Simulation summary

compound	symmetry	system	theory	result	lab value
NaLiSb₂Se₄	Pmm2	ε_[001] = -1%, uniaxial	r²SCAN	energy difference ΔE with respect to the unstrained lattice 0.269 meV atom⁻¹; stress along the uniaxial loading direction (positive for tension) -0.351 GPa	-
Heusler NiRh₂Sn	-	-	GGA-PBE	V/N 14.9 Å³ per atom	volume 14.44 Å³/atom (diffraction)